Ca2Mg3Ir (P63/mmc), lanthanum on the calcium site (LaCa), substituted fraction x = 1/12 | r²SCAN | lattice parameter along the a axis: 5.940 Å | c-axis lattice parameter: 9.191 Å | ⟨d⟩ from the doped site to its 16 NNs: 3.450 Å | ΔV_atom/V_atom: 0.600 %
In4AlP2Sb3 (Cm) | EV93 | hole effective mass mh* harmonically averaged over directions: 0.306 mₑ
(100) Cd3Zn2S5 surface (C2), 17.9-Å-thick slab | LDA (remark: doubtful: it includes the strain energy of another functional's geometry) | surface energy per unit area: 1.06 J/m2
Li4Pt3Si (R32), Al substituting for Si, 1 in 4 | rMGGAC | mean density of states in a window of roughly ±0.4 eV centred on EF: 0.251 states/eV per atom
Rb2NaRhBr6, (10-10) film, about 13 Å thick (on the ordered crystal's own axes) | PBEsol | CBM depth below vacuum: 3.63 eV
KO (dipotassium peroxide) (Cmce), (110) facet, 7.2-Å-thick slab | HSE06 | average nearest-neighbor distance: 2.028 Å | vertical distance between the film's topmost and bottommost nuclei: 5.802 Å | shortest interatomic distance: 1.485 Å
Li4SrAs2 (R-3m) | SCAN | hole effective mass mh* harmonically averaged over directions: 0.390 mₑ
Zr6In4AlGa (I4/mmm) | LDA | mean density of states in a window of roughly ±0.4 eV centred on EF: 0.713 states/eV per atom
YLF (lithium yttrium tetrafluoride) | SevenNet-l3i5+D3(BJ) (machine-learned potential) | formation energy: -3.84 eV atom⁻¹
MgSc3Ni2 (P4/mmm) | r²SCAN | lattice parameter along the a axis: 3.167 Å | c-axis lattice parameter: 10.92 Å
NbAuAl (P-6m2), (11-20) surface, 8.7 Å film | LDA | mean density of states in a window of roughly ±0.2 eV centred on EF: 0.611 states/eV per atom
(010) SnGeSeTe surface (Cc), 4.2-Å-thick slab | PBEsol | computed smallest valence-to-conduction band gap at the same k-point: 0.818 eV
InSnSb2 (R-3m), Ga substituting for In, 1 in 7 | HISS | mean density of states in a window of roughly ±0.4 eV centred on EF: 0.426 states/eV per atom
Y2Sc3In3N8 (C2/m), germanium on the nitrogen site (GeN) (site 3 of 5), substituted fraction x = 1/16 | LDA (remark: doubtful: it includes the strain energy of another functional's geometry) | energy of substitution: 6.01 eV
(0001) V4Mo surface (R-3m), 17.4-Å-thick slab | HSE12s | computed band gap: 0.00 eV
CaAg6Ga4 (P-6m2) | PBEsol+D3(BJ) (remark: doubtful: it includes the strain energy of another functional's geometry) | formation energy: -0.14 eV atom⁻¹
Ruddlesden-Popper Ba2ZrO4, sulfur on the oxygen site (SO) (next to 2 Zr), substituted fraction x = 1/20 | HSEsol | computed largest spacing between adjacent energy levels near the Fermi level: 4.118 eV | computed electronic gap between occupied and empty levels: 4.118 eV
(010) Zr2O surface (Pnnm), 8.5-Å-thick slab | PBEsol | surface energy per unit area: 2.52 J/m2
Ba3PtO4 (I4/mmm), iron on the platinum site (FePt), substituted fraction x = 1/4 | PBEsol+U | total magnetic moment per cell: 4 μ_B | largest local magnetic moment (spin contribution): 3.607 μ_B
(10-10) Hf3AuCu2Zn3 surface (P-62m), 6.0-Å-thick slab | HSE06 | mean density of states in a window of roughly ±0.2 eV centred on EF: 0.846 states/eV per atom
Cd4ZnSTe4 (Imm2) | HSE06 | effective mass of electrons: 0.12 mₑ
(110) Ir2Sn3 surface (C2/c), 10.3-Å-thick slab | PET-MAD-S 1.6 (machine-learned potential) | surface energy per unit area: 1.35 J/m2
Ba3In2WO9 (P-3m1), neutral vacancy on the barium sublattice (VBa) (site 2 of 2), 45-site supercell | r2SCAN+rVV10 | total magnetic moment per cell: 2 μ_B | largest local magnetic moment (spin contribution): 0.393 μ_B
V4Ru4Ir5 (I4/m) | PET-MAD-S 1.6 (machine-learned potential) | formation energy: -0.37 eV atom⁻¹
Ca5Ge3 (I4/mcm), lead on the germanium site (PbGe) (8-fold site), substituted fraction x = 1/12 | PBEsol | mean density of states in a window of roughly ±0.4 eV centred on EF: 0.523 states/eV per atom
(11-20) AlGeP surface (P3m1), 7.8-Å-thick slab | r²SCAN | CBM depth below vacuum: 4.56 eV
Hf4TiCN4 (I4/m), As substituting for N, 1 in 16 | PBEsol | mean density of states in a window of roughly ±0.4 eV centred on EF: 0.318 states/eV per atom
(100) GeSi2 surface (I41/amd), 7.8-Å-thick slab passivated with hydrogen | HSE06 | CBM depth below vacuum: 3.17 eV
Mg4AgCu (I422), (100) surface, 9.7 Å film | r2SCAN+rVV10 | E_vac − EF: 3.59 eV
FeAl (iron monoaluminide) (Imma), neutral antisite iron on the aluminum sublattice (FeAl), 36-site supercell | PBEsol | mean density of states in a window of roughly ±0.4 eV centred on EF: 0.825 states/eV per atom | DOS spin polarization near EF: -22.90 % | total magnetic moment per cell: 32.77 μ_B | largest local magnetic moment (spin contribution): 2.316 μ_B
(001) RhNbO4 surface (P2/c), 10.2-Å-thick slab | HSE06 | computed band gap: 1.91 eV
zircon-type gadolinium orthovanadate | PBEsol | volume: 13.5 A^3/atom; vs experiment: volume = 13.63 Å³/atom (diffraction)